Calculated properties

When tetragonal Y<sub>2</sub>SiMoO<sub>8</sub> (space group I-4) (with the lattice vectors of Y<sub>2</sub>GeMoO<sub>8</sub>) is calculated with HSE (remark: without LO-TO splitting), the highest-frequency Γ mode without LO–TO splitting is 918 1/cm.
We ran GGA-PBEsol on cubic CaSiO3 perovskite (space group Pm-3m) (+2% uniaxial strain along [001], other dimensions held) and found that its calculated minimum vertical band gap is 4.623 eV.
We ran r²SCAN on BeHg2Te3 (space group P3m1) (remark: doubtful: the gap is so narrow that the bands may be inverted) and found that its effective mass of electrons is 0.04 m₀.
We ran LDA on tetragonal ZrSe (space group P4/nmm) (with the lattice vectors of ZrS) and found that its DOS within ~0.2 eV of E<sub>F</sub> is 0.632 states/eV per atom.
When cubic Hf<sub>4</sub>Ir<sub>4</sub>BiSb<sub>3</sub> (space group P-43m) is calculated with MACE-MPA-0 (machine-learned potential), the Hill shear modulus is 73.98 GPa, the E<sub>Hill</sub> is 193.2 GPa, the Γ-point frequency of the computational cell's topmost phonon branch is 178.2 1/cm, the formation energy referenced to the F-43m phases of HfIrSb and HfIrBi is 2.281 meV atom⁻¹, the VRH Poisson's ratio is 0.306 and the polycrystalline longitudinal sound velocity is 4.458 km/s.
When zinc-blende BeS (space group F-43m) (under biaxial strain of -0.75% in the (110) plane) is calculated with PBEsol on HSE06 bands + SOC, the directionally averaged electron mobility at room temperature is 541.6 cm² V⁻¹ s⁻¹, the μ<sub>n</sub> (∥ strain plane, avg., 300 K) is 484.3 cm² V⁻¹ s⁻¹, the electron drift mobility at room temperature, perpendicular to the strain plane is 656.4 cm² V⁻¹ s⁻¹, the hole mobility μ<sub>h</sub> at room temperature (averaged over directions) is 165.6 cm² V⁻¹ s⁻¹, the average hole drift mobility in the plane of strain at room temperature is 204.7 cm² V⁻¹ s⁻¹ and the hole mobility perpendicular to the strained plane at room temperature is 87.39 cm² V⁻¹ s⁻¹.
When trigonal MgSc<sub>2</sub>C<sub>2</sub> (space group P-3m1) is calculated with r²SCAN, the V/N is 13.4 A^3/atom.
We ran HSE on tetragonal TiCrC (space group P4/nmm) and found that its calculated band gap is 0.00 eV.
When tetragonal Li<sub>4</sub>GaBr<sub>5</sub> (space group I4/m) is calculated with GGA-PBEsol, the lowest zone-center optical phonon frequency (negative if imaginary) is 18.24 1/cm, the mean electronic dielectric constant ε<sub>∞</sub> is 4.433, the n<sub>avg</sub> (long-wavelength limit, mean over directions) is 2.106 and the linear birefringence (e-ray index minus o-ray index) is 0.225.
When TiCu (space group Pmma) is calculated with PET-OMat-S (machine-learned potential) (remark: doubtful: it relaxed to a cell whose proportions differ from the given one's by over 8%), the lowest zone-center optical phonon frequency (negative if imaginary) is 115.9 1/cm.
When Mg2CuGaTe4 (space group I-42m) is calculated with r²SCAN, the E<sub>f</sub> is -0.67 eV per atom.
We ran PBE0 on hexagonal PbSnS<sub>2</sub> (space group P6<sub>3</sub>mc) and found that its calculated band gap is 1.78 eV. In experiments on PbSnS2 (Pnma), the optical gap is 1.05 eV.
When antiperovskite Ni<sub>3</sub>InC is calculated with SevenNet-l3i5 (machine-learned potential) (remark: without LO-TO splitting), the highest-frequency Γ mode without LO–TO splitting is 494 1/cm.
When rhombohedral Pd<sub>3</sub>Se<sub>2</sub> (space group R32) (external pressure of 5 GPa) is calculated with MACE-MPA-0 (machine-learned potential) (remark: without LO-TO splitting), the highest-frequency Γ mode without LO–TO splitting is 165 1/cm.
We ran PET-OMat-S (machine-learned potential) on monoclinic Ga<sub>3</sub>Al<sub>2</sub>N<sub>4</sub>P (space group Cm) (under biaxial strain of +1% in the (010) plane) (remark: without LO-TO splitting) and found that its highest-frequency Γ mode without LO–TO splitting is 642 1/cm.
When orthorhombic GeO<sub>2</sub> (space group Pna2<sub>1</sub>) is calculated with r²SCAN (remark: doubtful: two programs disagree under PBEsol), the V/N is 15.4 A^3/atom. Experimentally, GeO2 (P42/mnm) has a volume of 9.21 Å³/atom (diffraction).
We ran optPBE-vdW on trigonal Pt<sub>3</sub>SSe<sub>5</sub> (space group P3m1) and found that its V/N is 22.0 A^3/atom.
We ran HSE on cubic CoCu<sub>4</sub>Sn (space group F-43m) (remark: not the ground state; without LO-TO splitting) and found that its highest-frequency Γ mode without LO–TO splitting is 321 1/cm.
When tetragonal Mg<sub>4</sub>Zn<sub>3</sub>O<sub>7</sub> (space group I4/mmm) is calculated with GGA-PBEsol, the B<sub>0</sub> is 172 GPa.
We ran HSE on monoclinic SnPbGe<sub>3</sub>Si<sub>3</sub> (space group Pm) (under biaxial strain of +1% in the (001) plane) and found that its DOS within ~0.2 eV of E<sub>F</sub> is 0.018 states/eV per atom, its E(ε) − E(0) is 2.321 meV atom⁻¹ and its mean in-plane stress σ<sub>∥</sub> (positive = tensile) is 1.479 GPa.
We ran HSE on tetragonal Rb<sub>2</sub>CdF<sub>2</sub>Cl<sub>2</sub> (space group I4/mmm) and found that its effective mass of electrons is 0.47 m₀.
When LiScI4 (space group P2/m) is calculated with r²SCAN+D3(BJ) (remark: doubtful), the effective mass of electrons is 1.01 m₀.
We ran optPBE-vdW on trigonal Ca<sub>3</sub>Cu<sub>2</sub> (space group P-3m1) and found that its V/N is 27.2 A^3/atom.
We ran vdW-DF3-opt1 on monoclinic ZnAu<sub>2</sub>Al (space group Cm) and found that its DOS within ~0.2 eV of E<sub>F</sub> is 0.232 states/eV per atom and its ⟨v<sub>F</sub>⟩ is 10.66 10⁵ m/s.